[MACE-MPA-0 (machine-learned potential)] KNaLi6Pb2O8 (P1): arithmetic mean of the Voigt and Reuss shear moduli = 28.85 GPa, E_Hill = 74.56 GPa, highest zone-center phonon frequency of the computed cell = 599.9 cm⁻¹, isotropic Poisson ratio (VRH) = 0.292, vL (polycrystal) = 4.556 km s⁻¹, transverse acoustic velocity vT in polycrystalline form = 2.468 km s⁻¹
[RPBE] YSc4N5 (R-3m), C substituting for N (site 1 of 3), 1 in 15 (remark: doubtful: it includes the strain energy of another functional's geometry): substitutional energy = 3.9 eV
[DFT (r2SCAN)] Hf2TiC3 (No. 10): electronic density of states near the Fermi level (within about 0.4 eV) = 0.134 states/eV per atom
[DFT (PBE)] tetragonal SrC2, (110) face, 5.8 Å film: calculated smallest direct gap = 2.640 eV
[PBE+D3(BJ)] Pt5S2Se8 (No. 12), atomically thin sheet, 1 layer: ionization energy = 5.6 eV
[PBEsol+D3(BJ)] SnPbSi4C3Ge3 (No. 8): calculated electronic band gap = 0.0 eV
[SCAN] CaIn2 (No. 194), calcium-site lanthanum (LaCa), 1 in 12: electronic density of states near the Fermi level (within about 0.4 eV) = 0.213 states/eV per atom
[DFT (PBE)] Pt2Sn3 (No. 194), (0001) face, 19.5 Å film (remark: doubtful: it includes the strain energy of another functional's geometry): surface energy γ = 0.7 J/m²
[DFT (PBE)] Sr2N (No. 166), (11-20) face, 9.6 Å film: mean distance to the closest neighbouring atom = 2.434 Å, z_max − z_min of the slab's atomic positions = 7.766 Å, smallest interatomic separation = 2.346 Å
[DFT (PBE)] InGaN2, (11-20) film, about 8 Å thick (on the ordered crystal's own axes): E_vac − E_CBM = 4.5 eV
[hybrid DFT (HSE06)] ZrPtS2Se2, atomically thin sheet (remark: doubtful): ionization energy = 6.3 eV
[DFT (PBE)] PtPdSi (No. 119), (100) face, 8.2 Å film: work function = 5.0 eV
[DFT (r2SCAN)] Nb4CoSi (No. 124), (101) face, 3.9 Å film: electronic density of states near the Fermi level (within about 0.2 eV) = 0.981 states/eV per atom
[DFT (PBE)] AlGaF6 (No. 148), neutral interstitial gallium (Ga_i), 32-atom cell (remark: doubtful): M_tot per cell = 0.393 Bohr magnetons, maximum spin magnetic moment on a single atom = 0.045 Bohr magnetons
[DFT (PBEsol)] FeNiAs4 (No. 166), (11-20) face, 8.2 Å film (remark: doubtful): electronic density of states near the Fermi level (within about 0.2 eV) = 0.619 states/eV per atom
[PBEsol+D3(BJ)] Ga2SeS (No. 156), selenium-site bromine (BrSe) (site 2 of 2), 1 in 8 (remark: doubtful: the moment doesn't fit the electron count, so bands are partly filled on this k-mesh): calculated largest energy gap near the Fermi level = 0.544 eV, calculated HOMO-LUMO energy gap ΔEHL = 0.000 eV
[DFT (PBE)] galena (PbS), (001) face, 11.9 Å film: ionization energy = 4.5 eV [experimental value: PbS (Fm-3m): ionisation energy 5 eV (photoemission threshold)]
[DFT (PBEsol)] Ag3Zn3CdSn (No. 25): unit-cell edge length a = 3.096 Å, b-axis length = 8.460 Å, c = 5.445 Å
[DFT (PBE)] BiSbI6, sheet: E_vac − E_CBM = 4.0 eV
[r2SCAN+D3(BJ)] In3As2Sb (I-4m2), Se substituting for Sb, 1 in 5 (remark: doubtful: it includes the strain energy of another functional's geometry): substitutional energy = -0.7 eV
[DFT (PBE)] Si4GeCSn2 (No. 8): electronic density of states near the Fermi level (within about 0.4 eV) = 0.134 states/eV per atom
[hybrid DFT (HSE06)] SnSSe (No. 164), selenium-site arsenic (AsSe), 1 in 8: calculated largest energy gap near the Fermi level = 0.470 eV, calculated HOMO-LUMO energy gap ΔEHL = 0.000 eV, M_tot per cell = 1 Bohr magnetons, maximum spin magnetic moment on a single atom = 0.263 Bohr magnetons [experimental value: SnSSe (alloy, P-3m1): band gap 1.59 eV (nanostructure, diffuse reflectance)]
[DFT (PBE)] WCrGe2Si2 (Amm2), (010) surface, 9.1 Å film (remark: doubtful): mean distance to the closest neighbouring atom = 2.520 Å, z_max − z_min of the slab's atomic positions = 7.311 Å, smallest interatomic separation = 2.427 Å
[DFT (PBE)] Co2NiSi6 (No. 164), (11-20) face, 3.8 Å film: electronic density of states near the Fermi level (within about 0.2 eV) = 0.480 states/eV per atom